DFT results

Hf3Ge2P (Immm) was studied in DFT-r2SCAN, where its B$_{0}$ equals 132 GPa.

monoclinic CaAu$_{2}$F$_{12}$ (C2) was studied in r2SCAN+rVV10, where its B$_{0}$ equals 20 GPa.

Within DFT-r2SCAN, orthorhombic CaInF$_{5}$ (Immm) is found to have a B$_{0}$ of 74 GPa.

NaMgF3 (Pnma) was studied in DFT-r2SCAN, where its B$_{0}$ equals 78 GPa. As measured, it has a bulk modulus of 75.7 GPa (orthorhombic perovskite, 298 K, adiabatic, isotropic average).

Nb2Ru3Sn2 (R3m) was studied in DFT-r2SCAN, where its B$_{0}$ equals 204 GPa.

orthorhombic Sc$_{6}$AuIn$_{5}$ (Cmmm) was studied in DFT-r2SCAN, where its B$_{0}$ equals 77 GPa.

hexagonal SrRh$_{6}$B$_{4}$ (P6/mmm) was studied in DFT-r2SCAN, where its B$_{0}$ equals 194 GPa.

NZP-type SrZr$_{4}$(PO$_{4}$)$_{6}$ was studied in DFT-r2SCAN, where its B$_{0}$ equals 63 GPa.

trigonal KAgHfCl$_{6}$ (P$\bar{3}$1c) was studied in r2SCAN+rVV10, where its B$_{0}$ equals 18 GPa.

orthorhombic CuZnAuO$_{4}$ (Imma) was studied in DFT-r2SCAN, where its B$_{0}$ equals 85 GPa.

Within DFT-r2SCAN, Mg2Rh2Si (P4/mbm) is found to have a B$_{0}$ of 129 GPa.

BaIr2AsP (I4mm) was studied in DFT-r2SCAN, where its B$_{0}$ equals 101 GPa.

Within DFT-r2SCAN, triclinic Ti$_{4}$Ta$_{2}$NbMo$_{2}$ (P$\bar{1}$) is found to have a B$_{0}$ of 165 GPa.

monoclinic Mn$_{2}$Al$_{5}$ (C2/m) was studied in DFT-r2SCAN, where its B$_{0}$ equals 90 GPa.

orthorhombic WB$_{2}$ (tungsten diboride) (Pmmn) was studied in DFT-r2SCAN, where its B$_{0}$ equals 321 GPa. As measured, WB2 (P63/mmc) has a bulk modulus of 349 GPa (powder, ultrasonic).

Within DFT-r2SCAN, cubic AlCr$_{2}$Se$_{4}$ (Fd$\bar{3}$m) is found to have a B$_{0}$ of 75 GPa.

Within r2SCAN+rVV10, C16H28N2O4 (P-1) is found to have a B$_{0}$ of 12 GPa.

tetragonal Ba$_{2}$LaAg$_{2}$TaO$_{8}$ (P4/mmm) was studied in DFT-r2SCAN, where its B$_{0}$ equals 122 GPa.

trigonal Sc$_{7}$Mg$_{2}$ (P$\bar{3}$1m) was studied in DFT-r2SCAN, where its B$_{0}$ equals 52 GPa.

ZrMo2O8 (C2/m) was studied in r2SCAN+rVV10, where its B$_{0}$ equals 31 GPa. Experimentally, it has a bulk modulus of 19.1 GPa (δ).

orthorhombic SrLaZn$_{4}$ (Imm2) was studied in DFT-r2SCAN, where its B$_{0}$ equals 42 GPa.

orthorhombic TiMnAs (Pnma) was studied in DFT-r2SCAN, where its B$_{0}$ equals 114 GPa.

Within DFT-r2SCAN, orthorhombic Sr$_{6}$ZnIn$_{5}$ (Cmmm) is found to have a B$_{0}$ of 30 GPa.

Within r2SCAN+rVV10, InSe (C2/m) is found to have a B$_{0}$ of 26 GPa. Experimentally, InSe (C2/m) has a bulk modulus of 44 GPa (equation-of-state fit).